Computed values

Within PBEsol+U, hexagonal delafossite CuScO2 is found to have a V/N of 12.7 A^3/atom. Measurements on it find a volume of 12.78 Å³/atom (11 K, diffraction). Within r2SCAN+D3(BJ), 2H-NbSe2 (P63/mmc) (+3% (0001) biaxial strain) is found to have a V/N of 23.3 A^3/atom. In the lab, unstrained NbSe2 (P63/mmc) shows a volume of 21.44 Å³/atom (diffraction). Within DFT-r2SCAN, PbAlAg4Sr2Ge2 (C2) is found to have a V/N of 22.9 A^3/atom. Within DFT-r2SCAN, CuAg2AsSe4 (I-4) is found to have a V/N of 24.3 A^3/atom. CrV5 (Cmmm) was studied in MACE-MPA-0 (machine-learned potential), where its V/N equals 12.9 A^3/atom. Within DFT-r2SCAN, ZrSe (Cmcm) is found to have a V/N of 20.0 A^3/atom. Within PET-MAD-S 1.6+D3(BJ) (machine-learned potential), ordered Hg0.5Zn0.5S0.5Te0.5 (I212121) (-0.75% axial strain in the [001] direction) is found to have a V/N of 26.4 A^3/atom. Zr3N2 (R-3m) (pressurized to 1.5 GPa) was studied in r2SCAN+SOC, where its V/N equals 14.4 A^3/atom.